DFT results

r²SCAN0 gives BaCuTeF (space group P4/nmm) a computed energy gap of 2.87 eV. In the lab, it shows a band gap of 2.3 eV.